At the r2SCAN level, orthorhombic Sr2Au2ZnSi5 in #38 (uniaxial [100] strain of +1%, laterally clamped) shows a mean distance to the nearest neighbour of 2.682 Å, a shortest distance from Zn to its first shell of neighbours of 2.604 Å and a longest distance from Zn to its first shell of neighbours of 2.626 Å.

At the vdW-DF-C09 level, half-Heusler TiIrAs ((001) in-plane biaxial strain of +1%, no out-of-plane cell relaxation) shows an energy relative to the unstrained cell of 4.088 meV/atom and a mean in-plane stress, positive in tension of 3.743 GPa.

According to HSE06, hexagonal TiNbAlN in #187 has a theoretical band gap of 0.00 eV.

At the SevenNet-l3i5 (machine-learned potential) level, monoclinic Ti2AgAl3 in #10 shows a volume of 16.4 Å³/atom.

According to PBEsol+DMFT, tetragonal ScRhAu2 in #123 (uniaxial strain ∥ [110]: -3%) has a largest lasting moment of a d shell in the paramagnet of 0.020 μB, a largest instantaneous moment of a d shell of 1.144 μB and a mass enhancement of the quasiparticles of 1.016.

At the optB88-vdW level, tetragonal Cr2Mn3Al in #123 (external pressure of 20 GPa) shows a density of states within about 0.2 eV of the Fermi level of 0.629 states/eV per atom.

According to r2SCAN, Ba3CoO6 in C2/m (remark: without LO-TO splitting) has a top optical phonon of 653 cm-1.

According to MS1, MoSi2-type Ti2Pd has a volume of 16.0 Å³/atom. In the lab, it shows a volume of 16.00 Å³/atom (diffraction).

According to MACE-MPA-0 (machine-learned potential), orthorhombic Au3Ag4 in #71 (uniaxial strain ∥ [010]: +3.6%) has an energy relative to the unstrained cell of 3.499 meV/atom and a uniaxial stress, positive in tension of 1.813 GPa.

At the LDA level, ZrAl2Si in I4/mmm shows a lowest optical phonon at the zone centre (negative if imaginary) of 113.7 cm⁻¹.

According to PET-OMat-S (machine-learned potential), tetragonal Sc3IrRuTl in #139 has an energy of formation of -0.66 eV/atom.

At the HSE06 level, tetragonal Co4Ga3Ge in #123 shows a net moment of 0.42 μB/atom.

According to PBEsol, tetragonal SrYCd4 in #119 has a density of states within about 0.2 eV of the Fermi level of 0.786 states/eV per atom.

According to r2SCAN, tetragonal PbO2 in #141 ((100) in-plane biaxial strain of +3%, no out-of-plane cell relaxation) has a density of states within about 0.2 eV of the Fermi level of 0.676 states/eV per atom, an energy relative to the unstrained cell of 21.51 meV/atom and a mean in-plane stress, positive in tension of 6.621 GPa.

According to PBEsol, orthorhombic W3Ta in #25 (remark: doubtful) has a density of states within about 0.2 eV of the Fermi level of 0.689 states/eV per atom.

At the r2SCAN+rVV10 level, orthorhombic Ba4Zn4SiGePb2 in #44 shows a volume of 29.7 Å³/atom.

At the PET-OMat-S (machine-learned potential) level, MgO in Fm-3m (+2.4% biaxial strain in the (110) plane) shows an energy relative to the unstrained cell of 11.96 meV/atom and a mean in-plane stress, positive in tension of 8.023 GPa.

At the MACE-MPA-0 (machine-learned potential) level, orthorhombic Ga2BiSbO8 in #71 shows an energy of formation of -1.56 eV/atom.

At the PET-OMAD-S (machine-learned potential) level, tetragonal NbMoN in #129 (remark: without LO-TO splitting) shows a top optical phonon of 594 cm-1.

According to r2SCAN, YZrPd2Sb2 in P-3m1 has a volume of 21.4 Å³/atom.

At the PBEsol level, tetragonal Cu2GaAlS4 in #121 shows an energy of formation of -0.72 eV/atom.

According to PET-OMat-S (machine-learned potential), tetragonal Sc3NiCu2 in #123 has a volume of 16.7 Å³/atom.

According to r2SCAN, monoclinic Ag2Al2SSe3 in #5 (uniaxial [100] strain of +3.6%, laterally clamped) has a mean distance to the nearest neighbour of 2.413 Å, a shortest distance from S to its first shell of neighbours of 2.299 Å and a longest distance from S to its first shell of neighbours of 2.588 Å.

At the DD-RSH-CAM level, tetragonal ZrGeO4 in #88 (biaxially strained by -0.8% in the (100) plane) shows a theoretical smallest direct gap of 7.436 eV.